DFT results

At the HSEsol level, α-bismuth triborate in C2, No. 5 shows a theoretical least direct gap of 5.83 eV, a theoretical band gap with spin-orbit coupling of 4.98 eV, a density of 4.95 g/cm³ and an energy above competing phases of 36 meV/atom. Experiment gives it a band gap of 4.55 eV (single crystal) and a density of 5.033 g/cm³ (α, single crystal). At the HSE06 level, ordered Cs<sub>0.4</sub>K<sub>0.6</sub>ZnAs in Cm, No. 8 shows a theoretical least direct gap of 1.22 eV.